Computed values

PBEsol predicts that TaNi2 (Cmmm) (remark: without LO-TO splitting) has a maximum zone-center phonon frequency (no LO-TO splitting) of 236 cm⁻¹.
rVV10 gives InI (Cmme) (remark: without LO-TO splitting) a maximum zone-center phonon frequency (no LO-TO splitting) of 131 cm⁻¹.
PBEsol predicts that MgCdPt2In2 (P-4m2) (remark: without LO-TO splitting) has a maximum zone-center phonon frequency (no LO-TO splitting) of 244 cm⁻¹.
HSE06 predicts that VAg3 (Pm-3m) (in the VPd3 lattice) (remark: without LO-TO splitting) has a maximum zone-center phonon frequency (no LO-TO splitting) of 258 cm⁻¹.
PBEsol gives SrH4O2BrCl (Cm) (remark: without LO-TO splitting) a maximum zone-center phonon frequency (no LO-TO splitting) of 3422 cm⁻¹.
PBEsol predicts that Ga2AlAsSb2 (Imm2) (remark: without LO-TO splitting) has a maximum zone-center phonon frequency (no LO-TO splitting) of 324 cm⁻¹.
HSE06 predicts that 27R-SiC (-3% strain applied along the [1-100] axis) (remark: without LO-TO splitting) has a maximum zone-center phonon frequency (no LO-TO splitting) of 992 cm⁻¹. When unstrained SiC (3-layer polytype, F-43m) is measured, the highest zone-centre phonon is 795 cm⁻¹ (Raman).
PBEsol gives SrMgGaAl2 (Imm2) (remark: without LO-TO splitting) a maximum zone-center phonon frequency (no LO-TO splitting) of 318 cm⁻¹.
SevenNet-0 (machine-learned potential) predicts that ZrCu2Ga (Fm-3m) (-2.25% strain along [111], no Poisson relaxation) (remark: without LO-TO splitting) has a maximum zone-center phonon frequency (no LO-TO splitting) of 187 cm⁻¹.
HSE06 gives BiInO3 (Pna2_1) (remark: without LO-TO splitting) a maximum zone-center phonon frequency (no LO-TO splitting) of 607 cm⁻¹.
PET-OMat-S (machine-learned potential) predicts that TaW3Rh2 (Cmmm) (remark: without LO-TO splitting) has a maximum zone-center phonon frequency (no LO-TO splitting) of 210 cm⁻¹.
PBEsol gives In3PAs2 (I4/mmm) (remark: without LO-TO splitting) a maximum zone-center phonon frequency (no LO-TO splitting) of 229 cm⁻¹.
r²SCAN gives KCd2BO3BrCl (R3) (in the RbCd2BO3BrCl lattice) (remark: without LO-TO splitting) a maximum zone-center phonon frequency (no LO-TO splitting) of 1234 cm⁻¹.
rVV10 gives TiZrS3Se (Cm) (remark: without LO-TO splitting) a maximum zone-center phonon frequency (no LO-TO splitting) of 320 cm⁻¹.
HSE06 predicts that CdZn3Se2Te2 (Pm) (-2.4% isotropic strain within the (010) plane) (remark: without LO-TO splitting) has a maximum zone-center phonon frequency (no LO-TO splitting) of 219 cm⁻¹.
PBEsol gives Cd3Sn3Se2Te4 (C2/m) (remark: without LO-TO splitting) a maximum zone-center phonon frequency (no LO-TO splitting) of 135 cm⁻¹.
MACE-MPA-0 (machine-learned potential) predicts that Al2B2P3As (P3m1) (remark: without LO-TO splitting) has a maximum zone-center phonon frequency (no LO-TO splitting) of 563 cm⁻¹.
r²SCAN predicts that KMgBi (P4/nmm) (at p = 2 GPa) (remark: without LO-TO splitting) has a maximum zone-center phonon frequency (no LO-TO splitting) of 266 cm⁻¹.
PBEsol gives CsNaLiSb (R3m) (remark: without LO-TO splitting) a maximum zone-center phonon frequency (no LO-TO splitting) of 295 cm⁻¹.
MACE-MPA-0 (machine-learned potential) gives ZnSc2HfO6 (R-3) (remark: without LO-TO splitting) a maximum zone-center phonon frequency (no LO-TO splitting) of 623 cm⁻¹.
PBEsol gives AlNiCu2 (Pmm2) (remark: without LO-TO splitting) a maximum zone-center phonon frequency (no LO-TO splitting) of 322 cm⁻¹.
PBEsol predicts that A15 Nb3Ir (-0.5% isotropic strain within the (001) plane) (remark: without LO-TO splitting) has a maximum zone-center phonon frequency (no LO-TO splitting) of 297 cm⁻¹.
r²SCAN gives InGa2Al3P6 (Pmm2) (remark: without LO-TO splitting) a maximum zone-center phonon frequency (no LO-TO splitting) of 453 cm⁻¹.
vdW-DF2 predicts that AuF2 (Cmce) (+2% strain along [001], no Poisson relaxation) (remark: without LO-TO splitting) has a maximum zone-center phonon frequency (no LO-TO splitting) of 421 cm⁻¹.